DFT results

At the HSE06 hybrid DFT level, BaBe<sub>3</sub>O<sub>4</sub> (P-62c) shows a calculated minimum vertical gap between the valence and conduction bands of 5.97 eV.
According to r2SCAN meta-GGA, Pd6Ag3Te (P21/m) has a κ-weighted median phonon MFP (r2SCAN, BTE, 300 K) of 4.5 nm and a τ<sub>4ph</sub>⁻¹/τ<sub>tot</sub>⁻¹ for heat-carrying modes (r2SCAN-BTE, T = 300 K) of 11.1 %.
According to r2SCAN meta-GGA, SrSc<sub>2</sub>S<sub>4</sub> (Pnma) has a lattice contribution to the thermal conductivity at 300 K, maximized over direction (Boltzmann equation, r2SCAN functional) of 5.90 W/(m·K) and an increase in κ<sub>L</sub> from natural abundance to isotopically pure at 300 K in r2SCAN of 0.72 %.
According to r2SCAN meta-GGA, Ti2CuAl5 (Pbam) has an E<sub>f</sub> of -0.46 eV atom⁻¹.
When CdO (Fm-3m) is measured, the volume is 12.94 Å³/atom (diffraction). According to HSE06 hybrid DFT, cadmium oxide (P6<sub>3</sub>/mmc) has a volume per atom of 15.3 Å3/atom.
According to linear response in r²SCAN, Hf8C3N2 (C2/m) has a λ of 0.35.
At the HSE06, without spin-orbit coupling level, BeZnSi<sub>2</sub>P<sub>4</sub> (I-4) shows a calculated photodiode band gap of 1.97 eV.
At the r2SCAN meta-GGA level, Ag<sub>8</sub>Al (I4/mmm) shows a ρ<sub>ph</sub>(300 K) along the best-conducting direction (r2SCAN, SOC-corrected where applicable) of 4.08 μΩ-cm.
According to r2SCAN meta-GGA, KSrLaWO6 (P42/nnm) has a volume per atom of 15.1 Å3/atom.
According to GGA-PBEsol, ordered Hf<sub>0.75</sub>Zr<sub>0.25</sub>N (Pm-3m) has an electron-phonon resistivity at 300 K along the direction of highest conductivity of 10.81 μΩ-cm, a ratio of the largest to the smallest principal resistivity of 1.00, a Ziman resistivity ρ<sub>e</sub>-ph at T = 77 K of 1.22 μΩ-cm, a temperature coefficient of the phonon-limited resistivity at 300 K of 0.423 % per K, a Drude scattering time τ at 300 K of 5.4 fs and a plasma frequency (PBEsol) of 9.14 eV.
According to r2SCAN meta-GGA, NaInS<sub>2</sub> (R-3m) has an E<sub>f</sub> of -1.11 eV atom⁻¹.
At the time-dependent r²SCAN level, Ca<sub>3</sub>RuO<sub>6</sub> (R-3) shows a main peak position of the TDDFT energy-loss function of 36.7 eV.